Formula  Space group  Case  Functional  Remark  Result  measured
Sn3MoS7Te  P3m1, #156  -  vdW-DF3-opt2  -  density of states within about 0.4 eV of the Fermi energy 0.418 states/eV per atom  -
TaNbIr6  P-6m2  -  TM  -  average volume per atom 14.7 Å^3/atom  -
ZnCa3O  Pm-3m, #221  -  optB86b-vdW  -  bulk modulus 51 GPa  -
AlAu2LaO4  C2/m, #12  -  WC  -  calculated minimum direct energy gap 1.495 eV  -
MgAuP  P63/mmc  at 8 GPa  DFT (r2SCAN)  -  change in cell volume -8.223 %  -
Nb4Ir3Pt  P2/m  at 5 GPa  DFT-PBEsol  -  average volume per atom 15.3 Å^3/atom  -
Co3PdGeSi3  R3, #146  10 GPa  WC  -  density of states within about 0.2 eV of the Fermi energy 0.423 states/eV per atom  -
Ni7Co  I4/mmm, #139  -  PET-OMat-S (machine-learned potential)  -  average volume per atom 10.8 Å^3/atom  -
Tl2NaLaF6  I4/m  -  DFT-PBEsol  -  calculated density 6.272 g/cm3; mean NN distance 2.400 Å; unit-cell parameter a 6.280 Å; lattice parameter c 9.193 Å; average distance from the Tl site to its 8 nearest neighbors 2.970 Å  -
PdS2Br6  P-1, #2  constrained to the PdSe2Br6 lattice  r²SCAN+D3(BJ)  -  mean NN distance 2.280 Å; average distance from the S site to its 3 nearest neighbors 2.246 Å  -
Pt2Sn3  P21/m  +1.5% biaxial strain in the (010) plane  BEEF-vdW  -  average volume per atom 24.3 Å^3/atom  unstrained Pt2Sn3 (P63/mmc): volume = 21.08 Å³/atom (diffraction)
černýite (SnCdCu2S4)  -  ε_[110] = +0.5%, uniaxial  DFT (r2SCAN)  -  calculated minimum direct energy gap 0.300 eV  unstrained SnCdCu2S4 (I-42m): band gap = 1.45 eV
YNa2KCl6  R3, #146  biaxial ε∥ = -3%, (0001) plane  DFT-PBEsol  -  E_strained − E_unstrained 6.083 meV per atom; mean in-plane stress (negative in compression) -0.978 GPa  -
Hf3SSe5  P31m, #157  -  DFT (LDA)  -  formation energy per atom -1.39 eV per atom  -
Sn4CoCu  I422, #97  -  PET-OMat-S (machine-learned potential)  -  average volume per atom 19.9 Å^3/atom  -
LiPt3Sr2As4  P-4m2, #115  -  hybrid DFT (HSE06)  -  lowest ω_opt(Γ) (< 0 if imaginary) 50.20 1/cm  -
InPdZrLi  P-43m, #215  -  r²SCAN+rVV10  -  density of states within about 0.4 eV of the Fermi energy 0.291 states/eV per atom  -
InAu2Y2  P4/mbm, #127  -  hybrid DFT (HSE06)  doubtful: it includes the strain energy of another functional's geometry  formation energy per atom -0.89 eV per atom  -
C6H8FNS2  P4_1, #76  -  r²SCAN+D3(BJ)  doubtful  electron band mass 5.62 m0  -
Sn3Pd2  P6_3/mmc, #194  -  BLYP  -  calculated band gap Eg 0.00 eV  -
CdMoHf2  P4/mmm, #123  -  HSE12s  -  calculated band gap Eg 0.00 eV  -
Ni5Li  R32, #155  -  LAK  doubtful: it includes the strain energy of another functional's geometry  formation energy per atom 0.08 eV per atom  -
Ge2S3H2  R-3, #148  +1.5% biaxial strain in (0001), no Poisson relaxation  GW (G₀W₀@r²SCAN)  -  calculated band gap Eg 4.67 eV  -
Sn2PdSr  Pnma, #62  constrained to the BaPdSn2 lattice  DFT (r2SCAN)  -  mean NN distance 2.916 Å; average distance from the Sr site to its 17 nearest neighbors 3.734 Å  -
CoLa2  R-3m, #166  -  DFT (r2SCAN)  -  density of states within about 0.2 eV of the Fermi energy 0.998 states/eV per atom; mean carrier speed at the Fermi energy 3.825 10⁵ m/s  -
Os3W  Pmmn, #59  -  SG4  -  calculated band gap Eg 0.00 eV  -
Mo4NiNb  Cmmm, #65  constrained to the NbWMo4 lattice  DFT-PBEsol  -  bulk modulus 193 GPa  -
BiSF  P4/nmm, #129  -  AM05  -  bulk modulus 103 GPa  -
HgIr7  Fm-3m, #225  constrained to the Ir7In lattice  DFT (r2SCAN)  doubtful  density of states within about 0.2 eV of the Fermi energy 0.958 states/eV per atom  -
HgCd2PbSe4  Ama2, #40  -  hybrid DFT (HSE06)  -  calculated density 6.212 g/cm3; mean NN distance 2.705 Å; unit-cell parameter a 8.988 Å; lattice constant b 8.978 Å; lattice parameter c 12.57 Å  -
FeMn2As  F-43m, #216  biaxial ε∥ = +2%, (110) plane  PET-OMat-S (machine-learned potential)  -  E_strained − E_unstrained 7.781 meV per atom; mean in-plane stress (negative in compression) 5.067 GPa  -
GeAsSe  Pnna, #52  biaxial ε∥ = +0.75%, (001) plane  rev-vdW-DF2  -  E_strained − E_unstrained 0.622 meV per atom; mean in-plane stress (negative in compression) 0.581 GPa  -